DFT results

Within SevenNet-0 (machine-learned potential), Hf5ZrMnZn5 in Imm2 is found to have a V/N of 17.8 Å³/atom. Within r2SCAN+D3(BJ)-ATM, triclinic C₁₁H₁₅AuCl₂N₂O₂ in P1 is found to have a V/N of 10.0 Å³/atom. Experimentally, it has a volume of 10.55 Å³/atom (296 K, diffraction). massicot (PbO) (+2% uniaxial strain along [010]) was studied in optB88-vdW, where its V/N equals 20.1 Å³/atom. In the lab, unstrained PbO (Pbcm) shows a volume of 19.22 Å³/atom (diffraction). Within optB88-vdW, HgCl2 in R-3m is found to have a V/N of 26.4 Å³/atom. Experimentally, HgCl2 (Pnma) has a volume of 27.37 Å³/atom (diffraction). hexagonal ordered Ti₂Sn₀.₅Si₀.₅C in P6̄m2 (+0.5% uniaxial strain along [11-20]) was studied in r²SCAN, where its V/N equals 13.9 Å³/atom. Sc5OsPd4 in P4/mmm was studied in MS0, where its V/N equals 17.6 Å³/atom. Within r²SCAN, rhombohedral Ni₃CuAl₃ in R3m is found to have a V/N of 12.4 Å³/atom. In3Al2P2N2As in Pm (+1% uniaxial strain along [001]) was studied in PET-OMat-S (machine-learned potential), where its V/N equals 20.1 Å³/atom. monoclinic C₆Cl₄S₄ in P2₁/c was studied in rVV10, where its V/N equals 19.5 Å³/atom. Zr6C in P-31m was studied in r²SCAN, where its V/N equals 21.3 Å³/atom. monoclinic TaPdTe₄ in Cm (-1% biaxial strain in the (100) plane) was studied in r2SCAN+rVV10, where its V/N equals 26.5 Å³/atom. tetragonal AgSnBi in I4mm was studied in rev-vdW-DF2, where its V/N equals 25.2 Å³/atom. Within GGA-PBEsol, orthorhombic Nb₂V₂PdIn in Cmm2 (-2.4% uniaxial strain along [010]) is found to have a V/N of 15.8 Å³/atom. Within HSE, monoclinic Ca₂Pd₆Ga in C2/m (-2% uniaxial strain along [100]) is found to have a V/N of 18.1 Å³/atom. Within r²SCAN, rhombohedral MgTe₂ in R3̄m is found to have a V/N of 32.9 Å³/atom. In experiments on MgTe2 (Pa-3), the volume is 28.89 Å³/atom (diffraction). Within r²SCAN, cubic MgHfCu₄ in F4̄3m is found to have a V/N of 14.1 Å³/atom. Within PET-OMAD-S (machine-learned potential), Y2Cu4Sb5 in I4/mmm is found to have a V/N of 20.7 Å³/atom. HfCoNiSi3 in R3m (+0.5% biaxial strain in the (0001) plane) was studied in GGA-PBEsol, where its V/N equals 14.5 Å³/atom. HfCuGa2 in Cmcm (at 2 GPa) was studied in GGA-PBEsol, where its V/N equals 15.2 Å³/atom. trigonal Ir₂CoPdSi₂ in P3m1 (-2% biaxial strain in the (0001) plane) was studied in r²SCAN, where its V/N equals 13.0 Å³/atom. Within PET-OMat-S+D3(BJ) (machine-learned potential), tetragonal GdAgOSe in P4/nmm (+4.5% biaxial strain in the (001) plane) is found to have a V/N of 18.7 Å³/atom. Within PET-OMat-S (machine-learned potential), hexagonal TaRuCo in P6₃/mmc is found to have a V/N of 13.9 Å³/atom. trigonal PtCu₃Al₆ in P3m1 was studied in PET-OMat-S (machine-learned potential), where its V/N equals 15.3 Å³/atom. Within PET-OMAD-S+D3(BJ) (machine-learned potential), monoclinic C₂H₅N₃O₃ in Cc (at 2 GPa) is found to have a V/N of 7.3 Å³/atom. When C2H5N3O3 (Cc) at ambient pressure is measured, the volume is 8.42 Å³/atom (77 K, diffraction). monoclinic Ru₄CoIr₇ in C2 was studied in r²SCAN, where its V/N equals 13.7 Å³/atom. Within GGA-PBEsol, monoclinic Pb₂Sn₃HgTe₆ in C2/m is found to have a V/N of 31.2 Å³/atom. Ir3Ni2GeSi4 in Amm2 was studied in r²SCAN, where its V/N equals 14.1 Å³/atom. Within GGA-PBEsol, monoclinic MgZnSiO₄ in Cm is found to have a V/N of 10.3 Å³/atom. Within r²SCAN, HfTiTl4Al6 in I-42m is found to have a V/N of 20.7 Å³/atom. chalcopyrite ZnSnAs₂ (+0.75% biaxial strain in the (001) plane) was studied in PET-OMat-S (machine-learned potential), where its V/N equals 26.5 Å³/atom. When unstrained ZnSnAs2 (I-42d) is measured, the volume is 25.04 Å³/atom (diffraction). Within optB88-vdW, TaF5 in P4/n is found to have a V/N of 13.5 Å³/atom. Experimentally, TaF5 (C2/m) has a volume of 14.23 Å³/atom (diffraction). monoclinic Cu₂GeSe₃ in Cm was studied in GGA-PBEsol, where its V/N equals 21.4 Å³/atom. As measured, Cu2GeSe3 (Cc) has a volume of 21.48 Å³/atom (293 K, diffraction).